KYMgCl$_6$ (P312, #149)
functional: r2SCAN meta-GGA
formation energy: -2.42 eV/atom

Mg3IBr5 (P31m)
functional: r²SCAN+rVV10
formation energy: -1.62 eV/atom

CuSiO$_3$ (Pmma, #51)
functional: DFT (PBE)
volume: 13.7 Å³/atom
lab value: CuSiO3 (R-3): volume = 15.50 Å³/atom (diffraction)

Ag$_2$Pd$_3$Se$_4$ (P2$_1$/c, #14)
functional: r²SCAN+rVV10
formation energy: -0.32 eV/atom

Pb$_2$CrTiO$_6$ (I4mm, #107)
functional: r2SCAN meta-GGA
formation energy: -2.14 eV/atom

Zr$_3$N$_4$ (P6$_3$/m, #176)
functional: DFT (PBE)
density: 5.17 g/cm³
energy above competing phases: 107 meV/atom
cohesive energy: 7.10 eV/atom
lab value: Zr3N4 (cubic (c-Zr3N4), I-43d): density = 7.15 g/cm³

Cs$_4$TiS$_4$ (P-43m, #215)
functional: DFT (PBE)
volume: 38.9 Å³/atom

MnFeO2(OH)2 (P21)
functional: r²SCAN+U
formation energy: -1.58 eV/atom

NaLi2Sb (Fm-3m)
functional: r²SCAN+rVV10
density: 3.38 g/cm³
energy above competing phases: -15 meV/atom
cohesive energy: 2.49 eV/atom

Cu5Ta2S8 (I-4m2)
functional: r²SCAN+rVV10
calculated band gap: 0.00 eV

B$_2$PN (I-42d, #122)
functional: r2SCAN meta-GGA
formation energy: -0.46 eV/atom

Na$_3$Mn$_2$O$_5$ (C2/m, #12)
functional: r²SCAN+U
net magnetic moment: 0.00 μB/atom